DFT results

crystal, space group, case, measured, functional, remark, result
ScTaO4, Pnc2, -, -, MACE-MPA-0+D3(BJ) (machine-learned potential), -, bulk modulus 166 GPa
ordered In0.4Ga0.4Al0.2Sb, No. 119, -, -, r²SCAN, -, volume 31.4 Å³ per atom
InGa2Al2N5, Imm2, -, -, r²SCAN, -, formation energy -0.88 eV per atom
zinc-blende cadmium telluride, No. 216, +3% uniaxial strain along [001], unstrained CdTe (F-43m): highest zone-centre phonon 141 cm⁻¹ (Raman scattering), r²SCAN, without LO-TO splitting, highest zone-center phonon 137 cm⁻¹
Cd6SeTe5, No. 115, -, -, PET-OMat-S (machine-learned potential), -, volume 35.2 Å³ per atom
Al2InGaNSb3, No. 38, -, -, PBEsol, without LO-TO splitting, highest zone-center phonon 882 cm⁻¹
In2GaBSbP3, Pmm2, -, -, PET-OMAD-S (machine-learned potential), -, longitudinal speed of sound in a polycrystal 4.805 km/s; transverse speed of sound in a polycrystal 2.522 km/s; elastic Debye temperature 300.0 K
ScCuTe2, No. 113, -, -, PBEsol, doubtful: the gap is so narrow that the bands may be inverted, electron effective mass 0.33 electron masses
Mo2NbRu2Cu, No. 99, -, -, PBEsol, -, density 10.56 g/cm³; mean distance to the nearest neighbour 2.695 Å; lattice constant a 2.750 Å; lattice constant c 11.45 Å; mean distance from the Mo site to its first shell of neighbours 2.808 Å
VGeP, No. 107, -, -, SCAN, -, formation energy -0.35 eV per atom
ordered Ga0.4Al0.6P, No. 160, -, -, r2SCAN+rVV10, -, calculated smallest direct gap 2.371 eV
Zr2AlN, R3m, -, -, LDA, -, density of states within about 0.2 eV of the Fermi level 0.432 states/eV per atom; mean Fermi velocity 4.117 10⁵ m/s
Cu2O (cuprous oxide), No. 227, -, Cu2O (Pn-3m): volume 12.97 Å³/atom (diffraction), r2SCAN+rVV10, -, volume 24.2 Å³ per atom
WRuN, P2/m, -, -, r²SCAN, -, calculated band gap 0.00 eV
face-centered cubic platinum, -, -, "band gap 0 eV (a metal, no gap)", rSCAN, -, calculated band gap 0.00 eV
cinnabar (mercury sulfide), No. 154, -0.8% biaxial strain in the (11-20) plane, -, PBEsol+D3, -, "energy relative to the unstrained cell 0.954 meV/atom; mean in-plane stress, positive in tension -0.954 GPa"